Calculated properties

Pd7Li (space group Fm-3m), on the lattice of Pd7Ni / HSE06 / computed energy band gap 0.00 eV
CsIO3 (caesium iodate) (space group Pmn21, No. 31) / HSE06 / computed energy band gap 4.48 eV; vs experiment: CsIO3 (R3m): band gap = 4.2 eV (powder)
chalcopyrite AsGa2P (space group I-42d, No. 122) / GW (G0W0 from HSE06) / computed energy band gap 2.25 eV; vs experiment: AsGa2P (alloy, F-43m): band gap = 2.0 eV (300 K)
As2B3Sb (space group Imm2, No. 44), +1.5% uniaxial deformation along [010] / optB88-vdW / computed energy band gap 0.95 eV
Co2P2Ta (space group P-3m1, No. 164) / LDA / computed energy band gap 0.00 eV
CsAgO2 (space group C2/c) / MS1 / computed energy band gap 1.85 eV
Cl3InK (space group R3, No. 146), (0001) plane strained biaxially by -1% / HSEsol / computed energy band gap 2.93 eV
SSe2TeZr2 (space group Pm, No. 6), +2.4% [001] uniaxial strain, lateral dimensions fixed / LDA / computed energy band gap 0.00 eV